{"compound": "SrIrCuZn", "space_group": "R3m", "system": "-0.5% uniaxial strain along [1-100]", "method": "PBEsol", "lowest optical phonon at the zone centre (negative if imaginary) [cm⁻¹]": 63.96}
{"compound": "Cu5Os", "space_group": "Cmmm", "system": "cell parameters taken from OsPt5", "method": "HSE06", "calculated band gap [eV]": 0.00}
{"compound": "RhLiAgNaH6", "space_group": "P3m1", "method": "r2SCAN+D3(BJ)-ATM", "mean electronic relative permittivity": 3.814, "long-wavelength refractive index (mean over directions)": 1.953, "birefringence (extraordinary less ordinary index)": -0.291}
{"compound": "silver orthoarsenate (Ag3AsO4)", "space_group": "R3c", "method": "HSE06", "calculated band gap [eV]": 1.45, "measured": "Ag3AsO4 (P-43n): band gap 1.6 eV (powder)"}
{"compound": "NaK3Cs2H4F2", "space_group": "C2", "method": "r2SCAN+SOC", "volume [Å³/atom]": 23.4}
{"compound": "PdKCsC2", "space_group": "P3m1", "system": "cell parameters taken from RbKPdC2", "method": "HSE06", "mean distance to the nearest neighbour [Å]": 2.143, "mean distance from the Cs site to its 12 nearest neighbours [Å]": 3.488}
{"compound": "B2 CoGa", "space_group": "Pm-3m", "method": "HISS", "density of states within about 0.2 eV of the Fermi level [states/eV per atom]": 0.246, "mean Fermi velocity [10⁵ m/s]": 4.176}
{"compound": "ZnV3", "space_group": "Cmmm", "method": "LDA", "volume [Å³/atom]": 12.6}
{"compound": "NaCaP", "space_group": "F-43m", "method": "PBEsol", "remark": "without LO-TO splitting", "highest zone-center phonon [cm-1]": 234}
{"compound": "ordered Ba0.5Sr0.5Al2", "space_group": "Imm2", "method": "PET-OMat-S (machine-learned potential)", "lowest optical phonon at the zone centre (negative if imaginary) [cm⁻¹]": 79.63}
{"compound": "Cu2RbCs3P2", "space_group": "Pm", "method": "LDA", "remark": "doubtful: it includes the strain energy of another functional's geometry", "formation energy [eV/atom]": -0.33}
{"compound": "orthorhombic lanthanum scandium oxide", "space_group": "Pnma", "system": "+1.6% equibiaxial strain in (001)", "method": "RS-DDH", "calculated smallest direct gap [eV]": 6.362, "measured": "unstrained LaScO3 (Pnma): band gap 6.0 eV (onset of optical conductivity)"}